Simulation summary

SrCl2 (strontium chloride), (010) slab, ca. 13 Å thick
functional: revPBE+D3(BJ)
computed bandgap: 5.34 eV

HfSiO4 in Cmmm, (010) surface, 13.0 Å film
functional: HSE06@PBE
computed bandgap: 3.48 eV
measured: bulk HfSiO4 (amorphous): band gap 6.0 eV

CaMg2Bi2 in P-3m1, (0001) surface plane, film 22.8 angstroms in thickness
functional: HSE06@PBE
computed bandgap: 1.24 eV

NaLaO2 in I41/amd, (001) surface, 14.2 Å film
functional: PBEsol
computed bandgap: 2.14 eV

MgZnF4 in P-42_1m, (100) surface plane, film 9.5 angstroms in thickness
functional: HSE06@PBE
computed bandgap: 6.91 eV

4H-tin disulfide, 2D sheet, 1-layer slab
functional: HSE06+D3(BJ)
computed bandgap: 2.41 eV
measured: bulk SnS2 (4-layer polytype, P63mc): band gap 2.22 eV (optical absorption)

MgHgTe2 in R3m, (11-20) surface plane, film 4.6 angstroms in thickness
functional: HSE06@PBE
computed bandgap: 2.64 eV

HfTiO4 (hafnium titanate) in I-4m2, (100) surface plane, film 7.8 angstroms in thickness
functional: HSE06
computed bandgap: 4.59 eV
measured: HfTiO4 (orthorhombic, Pbcn): optical gap 3.42 eV (film, annealed, indirect allowed transition, XPS Hf:Ti 0.38:0.62, optical absorption)

BaAgAs in P6_3/mmc
functional: LDA
computed bandgap: 0.00 eV

In3AlN4 in Cm
functional: PBE0@PBE
computed bandgap: 2.04 eV

Sn2GeSi in R3m, (11-20) surface plane, hydrogen-terminated film, 6.4 Å thick
functional: RPBE
computed bandgap: 1.24 eV

ScInO3 in R3c
functional: HSEsol
computed bandgap: 4.30 eV

SnGeBi4Se8 in Cm, sheet, 1 layer
functional: rev-vdW-DF2
computed bandgap: 0.00 eV

BaYbPBr in R3m
functional: HSEsol
remark: 4f levels left out
computed bandgap: 2.00 eV

monoclinic HfO2 in P21/c
functional: PBE
computed bandgap: 4.07 eV
measured: band gap 5.7 eV (monoclinic)

SC16 gallium arsenide, (001) surface plane, film 10.6 angstroms in thickness
functional: LDA
computed bandgap: 0.60 eV
measured: bulk GaAs (sphalerite, F-43m): band gap 1.42 eV (298 K)

NbSeSBr2 in Cm
functional: GW (G0W0@PBEsol)
computed bandgap: 1.84 eV

TaP (tantalum phosphide) in P-6m2, (11-20) surface plane, film 13.1 angstroms in thickness
functional: PBE
computed bandgap: 0.00 eV
measured: bulk TaP (I41md): band gap 0 eV (metallic, no gap)

Al2AsP in P-4m2
functional: GW (G0W0@PBEsol)
computed bandgap: 1.80 eV

GaAlN2 in Cm, (010) surface plane, film 6.3 angstroms in thickness
functional: PBEsol
computed bandgap: 2.32 eV

W3S4Se2 in Cm, 2D sheet, 1-layer slab
functional: LDA
computed bandgap: 1.88 eV

BiSbTe3 in P2_1/m, 2D sheet, 1-layer slab
functional: HSE06@PBE
computed bandgap: 1.28 eV

zinc-blende SiGe, (110) surface plane, hydrogen-terminated film, 11.8 Å thick
functional: r2SCAN
computed bandgap: 1.21 eV
measured: Si0.5Ge0.5 (alloy, amorphous): optical gap 1.45 eV (film, hydrogenated a-Si,Ge:H, about 50 at.% Ge, glow discharge, Tauc plot)

W4S3O5 in Cm
functional: HSEsol
computed bandgap: 1.64 eV

Ba2Sn in Pnma, (010) surface plane, film 5.5 angstroms in thickness
functional: PBEsol
remark: doubtful: the gap is so narrow that the bands may be crossed or inverted
computed bandgap: 0.02 eV

Ga3Al2AsSb4 in Cm, (010) surface plane, film 4.3 angstroms in thickness
functional: PBEsol
computed bandgap: 1.25 eV

MgZnSSe in I2_12_12_1
functional: PBE+D3(BJ)
remark: doubtful: the cell isn't fully relaxed
computed bandgap: 2.10 eV

Al3InGa4O12 in P-3m1
functional: PBEsol
computed bandgap: 2.10 eV

CsCl (cesium chloride), (110) slab, ca. 14 Å thick
functional: PBE0+D3(BJ)-ATM
computed bandgap: 6.23 eV

delta-CsPbI3 in Pnma, (010) surface, 4.8 Å film
functional: HSE06@PBE
computed bandgap: 3.87 eV

PdNiGeSi in Pmm2
functional: PBE
computed bandgap: 0.00 eV

MnFeCo2 in Immm
functional: PBEsol
computed bandgap: 0.00 eV